PBEsol gives HfPbSi2CGe3 (space group No. 8) a volume of 20.3 Å^3/atom.
r2SCAN gives BaAlGaB2O7 (space group R3) (+2.4% uniaxial strain along [11-20]) a volume of 15.2 Å^3/atom.
LDA gives RuGe2 (space group C2/m) (-1% uniaxial strain along [100]) a volume of 15.2 Å^3/atom.
r2SCAN gives ScVO4 (scandium orthovanadate) (space group No. 13) a volume of 10.2 Å^3/atom. As measured, ScVO4 (I41/amd) has a volume of 11.72 Å³/atom (diffraction).